PtTe2 (P-3m1), (10-10) surface, 10.5 Å film
functional: PBE+D3(BJ)-ATM
work function φ: 4.80 eV
expt.: PtTe2 (1T, P-3m1): work function 4.65 eV (single crystal, (001) face, ultraviolet photoelectron spectroscopy)

GeSiCSn (R3m), (11-20) surface, 7.5 Å film
functional: GGA-PBE
γ$_{surf}$: 1.08 J/m2

WHfN$_2$ (No. 174)
functional: PET-OMat-S (machine-learned potential)
Voigt–Reuss–Hill shear modulus: 150.1 GPa
isotropic Young's modulus in the Voigt–Reuss–Hill (VRH) scheme: 382.6 GPa
C11: 455.4 GPa
C12: 218.7 GPa
C13: 152.9 GPa
C33: 585.9 GPa

β-NaFeO2-type ZnGeN$_2$, (010) face, 6.4 Å film
functional: GGA-PBEsol
ionisation energy: 6.01 eV

GeBiSbTe4 (P21/m), sheet, 1 layer
functional: DFT-LDA
ionisation energy: 5.26 eV

zinc-blende HgSe (F-43m), (110) surface, 6.6 Å film
functional: PBE+D3(BJ)
ionisation energy: 5.36 eV
expt.: HgSe (F-43m): ionisation energy 5.8 eV (photoelectric threshold)

α-Fe, (001) face, 7.2 Å film
functional: EAM (force field)
γ$_{surf}$: 2.46 J/m2
expt.: Fe (δ, Im-3m): mean surface energy 2.22 J/m² (high temperature, printed temperature unit doubtful)

SiZrO$_4$ (No. 119), under -3.6% of biaxial strain in the (001) plane (on the ordered crystal's own axes)
functional: GGA-PBE
unit-cell edge length a: 3.618 angstrom
unit-cell edge length c: 10.31 angstrom

AlB2-type YB$_2$
functional: GGA-PBEsol
V/N: 11.8 Å³ per atom
expt.: volume 12.12 Å³/atom (diffraction)

VTiO$_4$ (No. 113), (100) face, 6.8 Å film
functional: r²SCAN
largest atomic spin magnetic moment: 1.555 Bohr magnetons

Sc$_2$SeTe$_2$, nanosheet
functional: HSE03
remark: doubtful
ionisation energy: 5.67 eV

Mo$_3$TiS$_4$Se$_4$ (No. 25), neutral Mo vacancy (V$_{Mo}$) (site 1 of 3), 24-atom cell
functional: rev-vdW-DF2
D(E) averaged from about 0.4 eV below to about 0.4 eV above E$_F$: 0.186 states/eV per atom

alpha-PbCsBr$_3$
functional: PET-OMAD-S (machine-learned potential)
V/N: 40.5 Å³ per atom
expt.: volume 40.45 Å³/atom (diffraction)

chalcopyrite-type SnZnSb$_2$, (110) face, 8.8 Å film
functional: SCAN
ionisation energy: 4.56 eV

AuAl$_7$Sc$_8$ (No. 139), close pair
functional: GGA-PBE
remark: doubtful
pair interaction energy (negative = attractive): -0.254 eV

Ag$_5$Sr (No. 191)
functional: GGA-PBE
enthalpy of formation: -0.20 eV per atom

NaCl-type GdS
functional: GGA-PBEsol
remark: not the ground state
unit-cell edge length a: 5.524 angstrom
expt.: a = 5.56 Å (NaCl structure)

HgZn$_2$Cd$_2$MgO$_6$ (No. 8)
functional: r²SCAN
remark: doubtful: it includes the strain energy of another functional's geometry
enthalpy of formation: -1.44 eV per atom

Al$_2$Ru (No. 123), Sn on the Al site (Sn$_{Al}$), 1 in 16
functional: GGA-PBEsol
unit-cell edge length a: 4.208 angstrom
unit-cell edge length c: 2.850 angstrom
mean dopant–neighbour distance over the 10 closest atoms: 2.835 angstrom
relative change in volume per atom: 1.693 %

geikielite (TiMgO$_3$) (No. 148), (11$\bar{2}$0) face, 5.1 Å film
functional: GGA-PBE
γ$_{surf}$: 1.08 J/m2

SnGeSTe (No. 160)
functional: GGA-PBE
remark: doubtful: it includes the strain energy of another functional's geometry
enthalpy of formation: -0.22 eV per atom

Hf$_3$GeO$_8$ (No. 215), neutral Hf vacancy (V$_{Hf}$), 24-atom cell
functional: GGA-PBE
average outward relaxation of the first-neighbor shell around the defect: 0.154 angstrom
greatest distance moved by any host atom: 0.213 angstrom

skutterudite FeSb$_3$, Cu on the Fe site (Cu$_{Fe}$), 1 in 8
functional: SevenNet-0 (machine-learned potential)
ΔE$_{sub}$: 0.45 eV

anosovite-type Ta$_3$N$_5$
functional: GGA-PBEsol
enthalpy of formation: -1.18 eV per atom
expt.: formation enthalpy -849.8 kJ/mol (powder, high-temperature oxide melt drop solution calorimetry)